Calculated properties

AsSb (Fm-3m, cubic) was studied in r2SCAN+rVV10, where its formation energy per atom equals 0.06 eV/atom.
Within HSE06, La2Ru2SnSi (P4mm, tetragonal) is found to have a formation energy per atom of -0.78 eV/atom.
Within PBEsol, YRu4Si6 (I-42m) is found to have a formation energy per atom of -0.60 eV/atom.
Within LDA, MgTiAg4 (Cmmm, orthorhombic) is found to have a formation energy per atom of -0.12 eV/atom.
RhCu3Al3 (R3m, rhombohedral) was studied in r2SCAN+rVV10 (remark: doubtful: it includes the strain energy of another functional's geometry), where its formation energy per atom equals -0.25 eV/atom.
Within r2SCAN, BaAg2SiS3Se (Cmm2, orthorhombic) is found to have a formation energy per atom of -1.04 eV/atom.
Within PBEsol, CrPt5 (P4/mmm) is found to have a formation energy per atom of -0.12 eV/atom.
Hg3S2Te (P63mc, hexagonal) was studied in LDA (remark: doubtful: it includes the strain energy of another functional's geometry), where its formation energy per atom equals -0.19 eV/atom.
Within HSE06, Mo2TaSe2Te4 (P3m1) (remark: doubtful: it includes the strain energy of another functional's geometry) is found to have a formation energy per atom of -0.53 eV/atom.
Mn2FeCo4Ni5 (Pmm2, orthorhombic) was studied in PBEsol, where its formation energy per atom equals -0.01 eV/atom.
Within PET-MAD-S 1.6+D3(BJ) (machine-learned potential), CdBi2S4 (R-3m, rhombohedral) is found to have a formation energy per atom of -0.60 eV/atom.
Within MACE-MPA-0 (machine-learned potential), Rb2Ag2HfS4 (C222) is found to have a formation energy per atom of -1.04 eV/atom.
SbAlO3 (R3m, rhombohedral) was studied in AM05, where its formation energy per atom equals -2.13 eV/atom.
Sc2NiAlO6 (R3) was studied in AM05 (remark: doubtful: it includes the strain energy of another functional's geometry), where its formation energy per atom equals -2.65 eV/atom.
K3AlF6 (I4/mmm) was studied in vdW-DF-cx, where its formation energy per atom equals -3.38 eV/atom. In the lab, K3AlF6 (I41/a) shows a formation enthalpy of -3330 kJ/mol (298 K, thermochemical tables).
Within r2SCAN, PbMgZn2Te4 (P3m1, trigonal) is found to have a formation energy per atom of -0.58 eV/atom.
C2N4O4Se3 (C2/c) was studied in r2SCAN+D3(BJ), where its formation energy per atom equals 0.35 eV/atom.
Al3ScO6 (R-3) was studied in LAK, where its formation energy per atom equals -3.24 eV/atom.
Within RPA@r2SCAN, Mg2Zr4CN (P-3m1, trigonal) is found to have a formation energy per atom of -0.71 eV/atom.
VOBr3 (Aem2, orthorhombic) was studied in MS1 (remark: doubtful: it includes the strain energy of another functional's geometry), where its formation energy per atom equals -1.21 eV/atom.
FePd (Pm-3m) was studied in SCAN (remark: not the ground state; doubtful: it includes the strain energy of another functional's geometry), where its formation energy per atom equals -0.10 eV/atom.
Within PET-OMAD-S+D3(BJ) (machine-learned potential), SrTl2P2 (P63/mmc, hexagonal) is found to have a formation energy per atom of -0.37 eV/atom.
Within HSE06, Pd2SnSb (Amm2, orthorhombic) (remark: doubtful: it includes the strain energy of another functional's geometry) is found to have a formation energy per atom of -0.54 eV/atom.
Li2CaY3S6 (C2/m, monoclinic) was studied in LDA (remark: doubtful: it includes the strain energy of another functional's geometry), where its formation energy per atom equals -2.10 eV/atom.
Ag2Nb2SeS5 (Cm, monoclinic) was studied in WC (remark: doubtful: it includes the strain energy of another functional's geometry), where its formation energy per atom equals -0.76 eV/atom.
Within SevenNet-l3i5 (machine-learned potential), CaTiSe3 (Pm-3m, cubic) is found to have a formation energy per atom of -1.16 eV/atom.
TaPd2 (Immm, orthorhombic) was studied in PET-OMat-S (machine-learned potential), where its formation energy per atom equals -0.46 eV/atom.
Within LDA, SrWF6 (Fm-3m, cubic) (remark: doubtful: it includes the strain energy of another functional's geometry) is found to have a formation energy per atom of -3.02 eV/atom.
YScO4 (Cm, monoclinic) was studied in AM05 (remark: doubtful: it includes the strain energy of another functional's geometry), where its formation energy per atom equals -2.99 eV/atom.
Ta8Pb (I4/mmm, tetragonal) was studied in HSE06, where its formation energy per atom equals 0.05 eV/atom.
MnAuNiAl (Pmmm, orthorhombic) was studied in r2SCAN (remark: not the ground state; doubtful: it relaxed to a cell whose proportions differ from the given one's by over 8%), where its formation energy per atom equals -0.34 eV/atom.
Within MS-B86bl, MgSnAs2 (Cm, monoclinic) (remark: doubtful: it includes the strain energy of another functional's geometry) is found to have a formation energy per atom of -0.27 eV/atom.